First-principles data

formula & space group & case & functional & E_form [eV atom⁻¹] & measured \\
\hline
LiTlO & P4/nmm & - & rev-vdW-DF2 & -1.26 & - \\
barium titanate & P41 & - & r2SCAN & -3.41 & BaTiO3 (P4mm): formation enthalpy -1659.8 kJ/mol (298 K) \\
Heusler GdAu2In & - & - & PBE & -0.70 & - \\
ScNbSe4 & P2/m & - & r2SCAN & -1.27 & - \\
GeSiHF7 & R3m & - & rev-vdW-DF2 & -2.39 & - \\
CePdSn & Pnma & - & r2SCAN & -0.93 & - \\
mercurous sulfate & P2 & without spin polarization & r2SCAN & -0.98 & Hg2SO4 (P2/c): formation enthalpy -740 kJ/mol (298.15 K, CODATA evaluation of measurements) \\
V4InAlC2 & P-6m2 & - & r2SCAN & -0.50 & - \\
BeCN2 & Cm & - & r2SCAN+rVV10 & -0.55 & - \\
LiMnTe2 & P312 & - & r2SCAN & -0.69 & - \\
VAsO4 & I41md & - & r2SCAN+U & -1.90 & - \\
Na3Lu2Nb3O12 & Ia-3d & - & HSE06 & -2.83 & - \\
K2P4S11 & P1 & - & r2SCAN+rVV10 & -0.54 & - \\
CsAgBr3 & Pm-3m & - & r2SCAN & -1.10 & - \\
Mn3CP & Cmcm & - & r2SCAN & -0.31 & - \\
BaCdOTe & P63mc & - & HSEsol & -1.67 & - \\